{"formula": "Ba2TlInBr5Cl", "sg": "P1", "xc": "evGW@r2SCAN", "calculated energy band gap [eV]": 5.92}
{"formula": "HfTiOS", "sg": "R3m", "xc": "r2SCAN", "average DOS within approximately ±0.2 eV of the Fermi level [states/eV per atom]": 0.455, "mean Fermi speed [10⁵ m/s]": 3.860, "direction-averaged Drude plasma frequency [eV]": 4.350, "basal-plane Drude plasma energy ħω_p [eV]": 4.758, "free-carrier plasma energy in the c direction [eV]": 3.392, "mean ρ0 × λ over crystal directions [10⁻¹⁶ Ω m²]": 13.30}
{"formula": "LaPt2Ge2", "sg": "I4/mmm", "case": "on the lattice of LaFe2Ge2", "xc": "HSE12", "min. optical phonon freq. at Γ (imag. as negative) [1/cm]": 54.37}
{"formula": "Cs2SnCl2I2", "sg": "I4/mmm", "xc": "HISS+SOC", "calculated energy band gap [eV]": 2.11, "measured": "optical gap = 2.62 eV"}
{"formula": "In2AlGaS4", "sg": "Cm", "case": "-0.5% biaxial strain in the (010) plane", "xc": "r2SCAN+SOC", "elastic strain energy [meV atom⁻¹]": 0.295, "average in-plane stress (σxx + σyy)/2 (tensile > 0) [GPa]": -0.398}
{"formula": "molybdenum disilicide", "sg": "P4/mmm", "xc": "r2SCAN", "average DOS within approximately ±0.2 eV of the Fermi level [states/eV per atom]": 0.580, "direction-averaged Drude plasma frequency [eV]": 7.412, "basal-plane Drude plasma energy ħω_p [eV]": 6.862, "free-carrier plasma energy in the c direction [eV]": 8.405, "mean ρ0 × λ over crystal directions [10⁻¹⁶ Ω m²]": 7.294, "bulk resistivity × MFP, basal plane [10⁻¹⁶ Ω m²]": 8.610}
{"formula": "Mo4W3Al", "sg": "Pmmm", "xc": "optB86b-vdW", "cell volume per atom [Å^3/atom]": 15.6}
{"formula": "Ta5Mo2", "sg": "R-3m", "xc": "PBEsol+DMFT", "largest screened d-shell local moment in the paramagnetic phase [μ_B]": 0.088, "largest equal-time local magnetic moment of any d shell [μ_B]": 1.719, "quasiparticle mass renormalisation": 1.024}
{"formula": "Ta7Al", "sg": "Cmmm", "xc": "PET-OMat-S (machine-learned potential)", "bulk modulus [GPa]": 175}
{"formula": "CsCdSbCl6", "sg": "P312", "xc": "r2SCAN+D3(BJ)-ATM", "remark": "doubtful", "average electron effective mass [m₀]": 1.40}
{"formula": "InGa3Al2Sb6", "sg": "Pmm2", "xc": "PET-OMAD-S+D3(BJ) (machine-learned potential)", "min. optical phonon freq. at Γ (imag. as negative) [1/cm]": 34.17, "mean phonon thermal conductivity κph at a temperature of 300 K [W/mK]": 10.20, "lattice thermal conductivity (κxx + κyy + κzz)/3 at 300 K with one isotope per element [W/mK]": 10.29}
{"formula": "Al3PAsSb", "sg": "P3m1", "case": "+0.8% (11-20) biaxial strain", "xc": "PBEsol", "elastic strain energy [meV atom⁻¹]": 1.289, "average in-plane stress (σxx + σyy)/2 (tensile > 0) [GPa]": 1.105}
{"formula": "Cd2GaBiO6", "sg": "R3", "xc": "PBE0+SOC", "calculated energy band gap [eV]": 2.26}
{"formula": "HfMo3Se2Te6", "sg": "P3m1", "xc": "HSE06", "calculated energy band gap [eV]": 0.00}
{"formula": "Sc2YGaN4", "sg": "C2/m", "xc": "PBEsol", "remark": "doubtful", "mean clamped-ion dielectric constant": 10.23, "isotropically averaged refractive index n(λ → ∞)": 3.198}
{"formula": "Sc4HfZrCo6", "sg": "I4/mmm", "xc": "r2SCAN+rVV10", "average DOS within approximately ±0.4 eV of the Fermi level [states/eV per atom]": 0.386, "electron spin polarization in an energy window around EF [%]": 38.94, "largest atomic spin magnetic moment [μ_B]": 1.155}
{"formula": "zinc cyanamide", "sg": "I-42d", "case": "at 2 GPa", "xc": "r2SCANh", "calculated Eg^dir [eV]": 5.135}
{"formula": "tetragonal germanium oxide", "case": "[001] axis strained uniaxially by -2%", "xc": "SG4", "elastic strain energy [meV atom⁻¹]": 5.210, "σ (uniaxial, tension positive) [GPa]": -8.882}
{"formula": "zinc-blende BeS", "sg": "F-43m", "case": "+2% biaxial strain in the (110) plane, other dimensions held", "xc": "DSH", "calculated energy band gap [eV]": 4.63, "measured": "unstrained BeS (F-43m): band gap = 5.5 eV"}
{"formula": "NaRhSe2", "sg": "R-3m", "case": "using the NaRhS2 cell parameters", "xc": "r2SCAN", "remark": "without LO-TO splitting", "highest-frequency Γ mode without LO–TO splitting [1/cm]": 275}
{"formula": "ThTeF2", "sg": "Pmmn", "xc": "OFR2", "calculated energy band gap [eV]": 1.48}
{"formula": "CaMg2Te3", "sg": "Immm", "xc": "PBEsol", "average electron effective mass [m₀]": 0.35}
{"formula": "Zn6HfO8", "sg": "Fm-3m", "xc": "MACE-MPA-0 (machine-learned potential)", "G_Hill [GPa]": 46.14, "isotropic Young's modulus in the Voigt–Reuss–Hill (VRH) scheme [GPa]": 125.0, "elastic stiffness constant C11 [GPa]": 180.5, "elastic stiffness constant C12 [GPa]": 124.7, "elastic stiffness constant C44 [GPa]": 64.63, "νH": 0.355}
{"formula": "Pb2HfSe4", "sg": "I4/mmm", "xc": "MVS", "remark": "doubtful", "average electron effective mass [m₀]": 0.27}
{"formula": "BeAg2GeS4", "sg": "I-4", "case": "under +1.12% shear between [110] and [001]", "xc": "WC", "calculated Eg^dir [eV]": 1.384}
{"formula": "YScIn2N4", "sg": "I-4m2", "xc": "PBEsol", "cell volume per atom [Å^3/atom]": 12.7}
{"formula": "Ag5Al3", "sg": "P4/mmm", "xc": "PET-OMat-S (machine-learned potential)", "remark": "doubtful: it relaxed to a cell whose proportions differ from the given one's by over 8%", "cell volume per atom [Å^3/atom]": 16.9}
{"formula": "SrMgAu2Si2", "sg": "P-3m1", "case": "using the SrMgCu2Si2 cell parameters", "xc": "HSE06", "calculated energy band gap [eV]": 0.00}
{"formula": "ScBiO3", "sg": "Cc", "case": "+3% (100) biaxial strain", "xc": "r2SCAN", "remark": "without LO-TO splitting", "highest-frequency Γ mode without LO–TO splitting [1/cm]": 634}
{"formula": "Mg3Zn2Se5", "sg": "I-4m2", "case": "+3% uniaxial strain along [110]", "xc": "TM", "remark": "doubtful: the cell may not be fully relaxed", "calculated Eg^dir [eV]": 2.154}
{"formula": "AuSnSb2", "sg": "Cmmm", "case": "at 1 GPa", "xc": "PBEsol", "remark": "without LO-TO splitting", "highest-frequency Γ mode without LO–TO splitting [1/cm]": 144}
{"formula": "BeCu2", "sg": "I4/mmm", "xc": "HSE06", "remark": "doubtful", "mean Fermi speed [10⁵ m/s]": 12.28}